Within GGA-PBEsol, the (100) surface plane of BaCa₂Au₂ (#139) (4.8 Å film) is found to have a surface energy γ of 0.48 J/m2.
Within HSE, TiCo₂NiSi₅ (#156) is found to have a N(E) within ~0.4 eV of E_F of 0.278 states/eV per atom.
A Rb-on-Ba substitution (12-fold site) in Ba₈Sr₆Ir (#148) (1 in 16) was studied in GGA-PBEsol, where its substitutional energy equals 0.30 eV.
Within SOGGA11, a Li-on-Au substitution in YAuGa₆ (#123) (1 in 4) is found to have a N(E) within ~0.4 eV of E_F of 0.269 states/eV per atom.
A Zr-on-Hf substitution in HfNbTi₃C₅ (#107) (1 in 5) was studied in PET-MAD-S 1.6 (machine-learned potential), where its substitutional energy equals 0.35 eV.
Zn substituting for Au (site 1 of 3) in ScAu3O6 (P-1) (1 in 9) was studied in GGA-PBEsol, where its substitutional energy equals -1.51 eV.
Within HSE06+D3, a sheet of TaS₂H (#160) (2 layers) is found to have a theoretical direct band gap of 3.178 eV.
Zr (Fm-3m) was studied in HISS, where its theoretical band gap equals 0.00 eV. Experimentally, Zr (phase not stated) has a band gap of 0 eV (a metal, no gap).
Within LDA, a Br-on-Cl substitution (3-fold site) in NaAgCl₆ (#2) (1 in 24) (remark: doubtful: it includes the strain energy of another functional's geometry) is found to have a substitutional energy of 0.09 eV.
Within LDA, Ti₃Sn₆S₆PSe₁₁ (#8) is found to have a N(E) within ~0.4 eV of E_F of 0.441 states/eV per atom.
The (100) surface plane of YCo₂BGe (#107) (3.7 Å film) was studied in GGA-PBEsol, where its surface energy γ equals 2.23 J/m2.
InSbSe3 (Cmc21) was studied in HSE06+D3, where its theoretical direct band gap equals 1.473 eV. In the lab, InSbSe3 (Pnma) shows a band gap of 0.92 eV (optical measurement).
Within GGA-PBEsol, the (110) surface plane of Ba₂YNbO₆ (#225) (8.9 Å film) is found to have a surface energy γ of 1.33 J/m2.
Within GGA-PBEsol, the (001) surface plane of rocksalt CrN (6.1 Å film) (remark: not the ground state) is found to have a magnetization M of 0.90 Bohr magnetons per atom.
Within r²SCAN, a Zr-on-Hf substitution in Hf₄InSn (#124) (1 in 16) is found to have a substitutional energy of -0.23 eV.
The (110) surface plane of InSnI₃ (#12) (17.2 Å film) was studied in r²SCAN, where its theoretical direct band gap equals 1.889 eV.
Within r²SCAN, the (010) surface plane of GaAlAsSb (#8) (13.3 Å film) is found to have a mean NN distance of 2.613 Å, a slab thickness between the outermost nuclei of 11.48 Å and a shortest interatomic contact of 2.495 Å.
LiBeAs (P63mc) was studied in SCAN, where its theoretical widest DOS gap near the Fermi level E_F equals 1.712 eV and its theoretical energy separation between the highest filled and lowest empty states equals 1.712 eV.
Within PBEsol+DMFT, Pt substituting for Ni (next to 6 Au and 6 Ni) in Ni7Au2 (P-31m) (1 in 21) is found to have a largest screened d-shell local moment in the paramagnetic phase of 0.442 Bohr magnetons and a highest instantaneous on-site magnetic moment of the d electrons of 1.040 Bohr magnetons.
Within HSE, the (010) surface of CsThS2F (P21/m) (8.4 Å film) is found to have a theoretical band gap of 3.44 eV.
Within r²SCAN, NaAuI₃ (#12) is found to have a cell volume per atom of 37.3 Å3/atom.
MgIn₂SiO₆ (#87) was studied in HSE, where its theoretical band gap equals 2.21 eV.
Sn₄As₃S (#65) was studied in r²SCAN, where its a-axis lattice constant equals 8.122 Å, its unit-cell parameter b equals 11.58 Å and its lattice parameter c equals 4.055 Å.
A Na-on-Hf substitution in HfZrN₂ (#59) (1 in 8) was studied in HSE, where its N(E) within ~0.4 eV of E_F equals 0.207 states/eV per atom.
Within SevenNet-0+D3(BJ) (machine-learned potential), Mg₇ReC₁₂ (#1) (middle pair) is found to have a defect–defect interaction energy (negative if attractive) of -0.035 eV.
Within GGA-PBEsol, a neutral Ir vacancy in SrTaIr (#129) (24-atom cell, from the pure elements) is found to have an E_form of 4.00 eV.
A neutral Cu vacancy in Ag₄CuIn₃ (#156) (32-atom cell, from the pure elements) was studied in r2SCAN+D3(BJ)-ATM (remark: doubtful: it includes the strain energy of another functional's geometry), where its E_form equals 0.11 eV.
NiTi (#62) was studied in HSEsol, where its N(E) within ~0.4 eV of E_F equals 0.492 states/eV per atom.
Within GGA-PBEsol, the (11-20) surface of SrPdAs (P63/mmc) (6.4 Å film) is found to have a surface energy γ of 1.10 J/m2.
Within HSE, a neutral Sb vacancy in CaMg₂AsSb (#156) (45-atom cell, from the pure elements) (remark: doubtful: it includes the strain energy of another functional's geometry) is found to have an E_form of 3.53 eV.
A Sb-on-Sn substitution in HfSn₃S₇Se (#160) (1 in 12) was studied in r2SCAN-L, where its theoretical widest DOS gap near the Fermi level E_F equals 0.424 eV and its theoretical energy separation between the highest filled and lowest empty states equals 0.000 eV.
Within PET-MAD-S 1.6 (machine-learned potential), Ca2Pd2Al4SiGe (Amm2) is found to have a bulk modulus B_0 of 83 GPa.